Simulation summary

[HSE06 hybrid DFT] Tb2CuGe4O12 in P-1 (remark: 4f levels left out): calculated smallest direct band-gap energy E_g,dir = 4.46 eV, calculated SOC-corrected band gap = 4.40 eV
[HSE06 hybrid DFT] MgSnP2 in I-42d: calculated smallest direct band-gap energy E_g,dir = 2.14 eV
[r2SCANh] orthorhombic perovskite terbium cobaltate (remark: 4f levels left out): calculated smallest direct band-gap energy E_g,dir = 2.44 eV
[HSE06 hybrid DFT] C4H6O3 in P21/c: calculated smallest direct band-gap energy E_g,dir = 7.93 eV
[HSE06 hybrid DFT] alpha-sodium vanadium trioxide in C2/c: calculated smallest direct band-gap energy E_g,dir = 4.90 eV; vs measured: band gap 3.1 eV (powder, 295 K, diffuse reflectance)
[HSE06 hybrid DFT] Nb2As4O15 in P21: calculated smallest direct band-gap energy E_g,dir = 5.48 eV
[HSE06 hybrid DFT] Bi6O8S in R-3: calculated smallest direct band-gap energy E_g,dir = 3.18 eV, calculated SOC-corrected band gap = 2.64 eV
[HSE06 hybrid DFT] Bi2SnTe4 in R-3m: calculated smallest direct band-gap energy E_g,dir = 0.79 eV, calculated SOC-corrected band gap = 0.00 eV
[HSE06 hybrid DFT] Hg3BeS4 in I-42m: calculated smallest direct band-gap energy E_g,dir = 1.41 eV, calculated SOC-corrected band gap = 1.41 eV
[HSE06 hybrid DFT] CsSn2Br5 in I4/mcm: calculated smallest direct band-gap energy E_g,dir = 3.30 eV; vs measured: band gap 3.3 eV (powder, diffuse reflectance)
[r2SCAN meta-GGA] Cs2Co3S4 in Ibam: calculated smallest direct band-gap energy E_g,dir = 0.97 eV
[HSE06 hybrid DFT] Cu2In2TeS3 in C2: calculated smallest direct band-gap energy E_g,dir = 1.07 eV, calculated SOC-corrected band gap = 1.01 eV
[HSE06 hybrid DFT] Mg3ZnO4 in Pm-3m: calculated smallest direct band-gap energy E_g,dir = 5.33 eV
[HSE06 hybrid DFT] CuCd2AlTe4 in I-42m: calculated smallest direct band-gap energy E_g,dir = 1.84 eV
[HSE06 hybrid DFT] rock-salt strontium polonide: calculated smallest direct band-gap energy E_g,dir = 2.33 eV, calculated SOC-corrected band gap = 1.43 eV
[HSE06+D3] AgMgGaTe3 in C2221: calculated smallest direct band-gap energy E_g,dir = 1.94 eV, calculated SOC-corrected band gap = 1.71 eV, calculated density = 5.38 g/cm3, formation energy with respect to competing phases = 34 meV/atom
[HSE06 hybrid DFT] Tm2(CN2)3 in C2/m (remark: 4f levels left out): calculated smallest direct band-gap energy E_g,dir = 3.86 eV, calculated SOC-corrected band gap = 3.57 eV
[HSE06 hybrid DFT] Pb5Hf2Ti3O15 in Pmm2: calculated smallest direct band-gap energy E_g,dir = 3.35 eV, calculated SOC-corrected band gap = 3.14 eV
[HSE06 hybrid DFT] Ce2SiBr2 in R-3m: calculated smallest direct band-gap energy E_g,dir = 0.71 eV
[HSE06 hybrid DFT] β-lithium metagallate: calculated smallest direct band-gap energy E_g,dir = 5.09 eV, calculated density = 4.18 g/cm3, formation energy with respect to competing phases = -100 meV/atom; vs measured: band gap 5.6 eV (orthorhombic), density 4.19 g/cm³ (orthorhombic, class 2mm)
[HSE06 hybrid DFT] Ca3In2Br8 in C2/m: calculated smallest direct band-gap energy E_g,dir = 4.25 eV
[HSE06 hybrid DFT] Pb3GeTe4 in P4/mmm: calculated smallest direct band-gap energy E_g,dir = 0.90 eV, calculated SOC-corrected band gap = 0.08 eV
[HSE06 hybrid DFT] Cu3PSe2S2 in Pmn21: calculated smallest direct band-gap energy E_g,dir = 1.79 eV, calculated density = 4.81 g/cm3, formation energy with respect to competing phases = 20 meV/atom
[HSE06 hybrid DFT] stannous phosphite (SnHPO3) in Cc: calculated smallest direct band-gap energy E_g,dir = 4.86 eV, calculated SOC-corrected band gap = 4.57 eV